Computed values

intermetallic IrCo<sub>4</sub>Ni<sub>3</sub> (C2/m) by PBEsol+DMFT => maximum long-time d-shell magnetic moment in the paramagnetic phase 1.026 μB, maximum equal-time d-shell moment 1.692 μB, ratio of the quasiparticle effective mass to the band mass 2.387
Cr2MoVN4 (P-6m2), -1.5% biaxial strain in the (0001) plane by PBEsol => volume 8.3 Å3/atom
Kr (Fm-3m) by r²SCAN+D3(BJ) => volume 46.3 Å3/atom
ordered Sc<sub>4</sub>As<sub>0.5</sub>P<sub>0.5</sub>Bi<sub>3</sub> (Immm), (100)-plane biaxial strain: +1% by SevenNet-l3i5 (machine-learned potential) => volume 25.8 Å3/atom
tungsten manganese germanide (WMn<sub>2</sub>Ge) (P4/mmm) by PBEsol => volume 12.4 Å3/atom
Sc2Ge2O7 (C2/c), on the lattice of Al2Ge2O7 by LDA (remark: doubtful) => direction-averaged hole mass m<sub>h</sub> (harmonic mean) 2.263 m_0
CrMn<sub>2</sub>GeS<sub>6</sub> (R3), uniaxial [0001] strain of +4.5%, laterally clamped by optB88-vdW => density of states within about 0.2 eV of the Fermi energy 0.594 states/eV per atom, electron spin polarization in an energy window around E<sub>F</sub> -62.76 %, largest on-site spin moment 2.569 μB
Sc6O (P-31m), -1.2% biaxial strain in the (0001) plane by r2SCAN => density of states within about 0.2 eV of the Fermi energy 1.436 states/eV per atom, total energy per atom referenced to zero strain 3.276 meV/atom, ⟨σ<sub>∥</sub>⟩ (tension positive) -2.014 GPa
intermetallic WRuCoAl (Pmmm) by r2SCAN (remark: without LO-TO splitting) => highest optical phonon frequency at Γ 364 cm-1
radium platinum chloride (RaPtCl<sub>6</sub>) (R-3m) by HSE06 => E<sub>form</sub> -1.34 eV atom⁻¹
Heusler InPd<sub>2</sub>Mn, (001)-plane biaxial strain: +3% by LDA => volume 15.1 Å3/atom
Bi<sub>6</sub>O<sub>8</sub>S (R-3) by evGW0@r²SCAN => computed direct gap E<sub>g</sub>,dir 3.203 eV, median photon energy of the optical transitions 6.096 eV
C8H6N2O2S4 (P-1), at 1.5 GPa by rVV10 => volume 11.3 Å3/atom; vs observed: C8H6N2O2S4 (P-1) at ambient pressure: volume = 12.81 Å³/atom (298 K, diffraction)
intermetallic Nb<sub>3</sub>Ru<sub>4</sub>Ti (I4/mmm) by PET-OMat-S (machine-learned potential) => incompressibility 220 GPa
FeO<sub>2</sub>Cl (C2/m) by optPBE-vdW => computed E<sub>gap</sub> 0.00 eV
ordered CdS<sub>0.25</sub>Te<sub>0.75</sub> (R3m) by r2SCAN => ρ<sub>calc</sub> 5.495 g/cm³, average nearest-neighbor distance ⟨d<sub>NN</sub>⟩ 2.727 Å, lattice parameter along the a axis 4.519 Å, unit cell dimension c 44.31 Å, avg. NN distance at the Cd site (4 neighbors) 2.772 Å
Zr8Ir5RhFe2 (Cm) by HISS => computed E<sub>gap</sub> 0.00 eV
Ga<sub>5</sub>N<sub>3</sub>P<sub>2</sub> (R3m), (0001)-plane biaxial strain: -1.5% by r2SCAN => relative change in the (0001) interplanar spacing 0.677 %
Li2SiO3 (Cmc21), +2.4% uniaxial strain along [010] by PBEsol => low-frequency dielectric constant 6.5; vs observed: unstrained Li2SiO3 (Cmc21): static permittivity = 6.7 (1 kHz to 10 MHz)
filled beta-cristobalite-type TaCsN<sub>2</sub> by TASK (remark: doubtful) => direction-averaged hole mass m<sub>h</sub> (harmonic mean) 0.547 m_0
ordered Cd<sub>0.25</sub>Mg<sub>0.5</sub>Zn<sub>0.25</sub>Te (Pmm2) by GLLB-SC => direction-averaged hole mass m<sub>h</sub> (harmonic mean) 0.347 m_0
MnNi3Se2S2 (Cmm2) by SevenNet-l3i5 (machine-learned potential) => volume 17.6 Å3/atom
UMn2Ge2 (I4/mmm), +3.6% biaxial strain in the (001) plane, other dimensions held by HSE06 => density of states within about 0.2 eV of the Fermi energy 0.298 states/eV per atom, electron spin polarization in an energy window around E<sub>F</sub> -10.36 %, largest on-site spin moment 4.181 μB
ordered Mg<sub>0.5</sub>Cd<sub>0.5</sub>Te (Amm2), +2% uniaxial strain parallel to [010] by PBEsol => volume 34.0 Å3/atom
ordered Si<sub>0.5</sub>Sn<sub>0.5</sub> (Cm), (001)-plane biaxial strain: -0.5% by PBEsol => volume 28.9 Å3/atom
InAl5As3P3 (P3m1) by HSE06 => computed direct gap E<sub>g</sub>,dir 2.049 eV, direction-averaged hole mass m<sub>h</sub> (harmonic mean) 0.314 m_0
ordered Sr<sub>0.25</sub>Ca<sub>0.75</sub>Po (Pm-3m), (110)-plane biaxial strain: +1.5% by mBJ+SOC => computed direct gap E<sub>g</sub>,dir 1.221 eV
scandium indium aluminum oxide (ScInAl<sub>2</sub>O<sub>6</sub>) (Cm) by SevenNet-0 (machine-learned potential) => E<sub>form</sub> -2.71 eV atom⁻¹
InGa3Se4Te2 (Cm) by r2SCAN => volume 29.0 Å3/atom
Nb2WCo4Ag (Pmmm), +3% uniaxial strain along [100] by r2SCAN => volume 13.5 Å3/atom
intermetallic Hf<sub>6</sub>CoGa<sub>2</sub> (P-62m), at 12 gigapascals by PBEsol => volume 17.1 Å3/atom
intermetallic Ag<sub>4</sub>Cu<sub>3</sub>Al (I4/mmm), +3.6% uniaxial strain parallel to [001] by HSE06 => density of states within about 0.2 eV of the Fermi energy 0.209 states/eV per atom